formula, symmetry, case, method, computed smallest direct gap [eV], observed
α-GeSe, -, "2D slab, 2 monolayers", HSE06@PBE, 1.405, "GeSe (Pnma): smallest direct gap = 1.52 eV (nanostructure, 4 layers, diffuse reflectance)"
(010) orthorhombic MgGeN₂ surface, -, 10.0 Å slab, PBE0@PBE, 4.147, "MgGeN2 (Pna21): band gap = 4.28 eV (film, optical transmittance)"
(112̄0) InBAs₂ surface, #160, 7.5 Å slab, revPBE+D3(BJ), 0.558, -
(010) brookite TiO₂ surface, -, 13.9 Å slab, HSE06, 3.714, "bulk TiO2 (brookite, Pbca): band gap = 3.0 eV"
(010) Zn₅SSe₃Te surface, #44, 8.0 Å slab, PBEsol, 1.521, -
(0001) LuOF surface, #166, 12.4 Å slab, PBEsol+D3(BJ), 4.778, -
rhombohedral Sb₂Se₃, #166, "2D slab, 2 monolayers", PBE+D3(BJ), 0.332, "bulk Sb2Se3 (phase not stated): smallest direct gap = 1.17 eV (polycrystal, stoichiometric)"
NbS₂Br₂, #2, "2D slab, number of layers: 1", HSE06@PBE, 2.577, -
rutile MgF2, P42/mnm, "(001) surface, 7.6 Å film", HSE06+D3(BJ), 7.983, bulk MgF2 (P42/mnm): optical gap = 11.8 eV (single crystal)
(101) Bi₂O₂Se surface, #139, 3.7 Å slab, revPBE+D3(BJ), 1.947, -
GeS, #160, "2D slab, number of layers: 1", rev-vdW-DF2, 2.734, "bulk GeS (Pnma): smallest direct gap = 1.59 eV (single crystal, 295 K, photoreflectance)"
ordered W₀.₅Mo₀.₅Se₂, #8, -, PBE0@PBE, 2.449, "W0.5Mo0.5Se2 (alloy, P63/mmc): smallest direct gap = 1.6 eV (80 K, reflectance)"
(111) Mg₃P₂ surface, #224, 6.9 Å slab, r2SCAN, 1.815, bulk Mg3P2 (Ia-3): band gap = 1.6 eV (approximate value)
(110) vacancy-ordered double perovskite Cs₂PbCl₆ surface, #225, 7.7 Å slab, HSE06@PBE, 2.787, -
rutile GeO₂, -, -, HSE03, 3.238, "band gap = 4.6 eV (rutile, single crystal, spectroscopic ellipsometry)"
GeS₂, #137, "2D slab, number of layers: 1", r2SCAN+D3(BJ), 2.090, -